alpha-quartz SiO2 in P3_221, +1% (0001) biaxial strain
functional: r2SCAN meta-GGA
a-axis lattice constant: 4.969 angstrom
c: 5.405 angstrom
crystallographic density D_x: 2.590 g/cc
mean NN distance: 1.613 angstrom
shortest O–neighbor distance in the first coordination shell: 1.613 angstrom
maximum distance from O to its first-shell neighbors: 1.616 angstrom
measured: unstrained SiO2 (low quartz (trigonal), P3121): a = 4.91, c = 5.4 Å (low-temperature form, called beta in source); unstrained SiO2 (β-quartz (low-temperature, trigonal), P3121): density = 2.65 g/cm³ (298 K)

Ta4VCN4 in P3m1
functional: r2SCAN meta-GGA
resistivity ρ at 300 K: 32.5 uOhm cm

CsGaSe2 in C2/c
functional: optB86b-vdW
m_e*: 0.27 m0

Ru2PtNi in Cmmm, +2.4% biaxial strain in the (100) plane
functional: HSE03
theoretical bandgap energy: 0.00 eV

V7Cu in Im-3m
functional: GGA-PBEsol
compression modulus: 196 GPa

ordered Rb0.5K0.5ZnAs in P-3m1
functional: HSE06 hybrid DFT
theoretical E_g^dir: 1.023 eV

AgCu2SbTe4 in I-42m, at 4 GPa
functional: GGA-PBEsol
lowest zone-centre optic mode frequency (negative when imaginary): 25.68 1/cm

TiAg3 in P6_3/mmc
functional: GGA-PBEsol
total magnetic moment per atom: 0.22 μB/atom

LaSeF in P4/nmm, constrained to the YSeF lattice
functional: HSE06 hybrid DFT
theoretical E_g^dir: 1.282 eV
measured: unstrained LaSeF (P4/nmm): band gap = 2.3 eV (powder, diffuse reflectance)

NaScCdH6 in P-6
functional: GGA-PBEsol
hole effective mass m_h* harmonically averaged over directions: 1.675 m0
G_Hill: 24.94 GPa
aggregate Young's modulus Y (VRH): 63.09 GPa
Hill-averaged Poisson ratio: 0.265
polycrystalline longitudinal elastic wave velocity v_l: 4.683 km s⁻¹

LiSbTe2 in P4mm
functional: r2SCAN meta-GGA
ΔH_f: -0.50 eV per atom

CoAuAgIn2 in P3m1
functional: r2SCAN meta-GGA
ΔH_f: 0.05 eV per atom

K2NiF4-type Ca2SiO4 in I4/mmm, uniaxial strain ε = +2.4% along [110]
functional: r2SCAN+D4
remark: without LO-TO splitting
highest phonon wavenumber at q = 0 (without LO–TO splitting): 724 1/cm

La2Sc2AlN5 in R3m
functional: r2SCAN meta-GGA
crystallographic density D_x: 5.776 g/cc
mean NN distance: 2.335 angstrom
a-axis lattice constant: 3.340 angstrom
c: 41.49 angstrom
average La-site bond length (6 nearest neighbors): 2.533 angstrom

Ca2AgIn in P4/mmm
functional: DFT-LDA
theoretical bandgap energy: 0.00 eV

HfNbC2 in P-6m2
functional: MACE-MPA-0 (machine-learned potential)
ΔH_f: -0.56 eV per atom

RbFeSe2 in C2/c
functional: optB86b-vdW+U
largest local spin magnetic moment μ_spin: 3.640 μ_B
measured: ordered moment = 2.66 μB (for Fe, moment perpendicular to chain)

YVOSe2 in C2/m, pressurized to 5 GPa
functional: GGA-PBEsol
volume: 16.4 Å^3/atom

Mg3Y2Lu in P4/mmm
functional: r2SCAN meta-GGA
ΔH_f: -0.10 eV per atom

LiAgF2 in R-3m
functional: SevenNet-l3i5 (machine-learned potential)
volume: 12.7 Å^3/atom

Cd5Sn3Se8 in R-3m, +3% biaxial strain in (0001), no Poisson relaxation
functional: r2SCAN+SOC
average DOS within approximately ±0.4 eV of the Fermi level: 0.146 states/eV per atom

InS in Pnnm
functional: GGA-PBEsol
volume: 23.1 Å^3/atom
measured: volume = 23.29 Å³/atom (diffraction)

RbAgS in P-6m2
functional: GGA-PBEsol
ΔH_f: -0.65 eV per atom

B12SiC in R3m
functional: HSE06 hybrid DFT
theoretical bandgap energy: 0.00 eV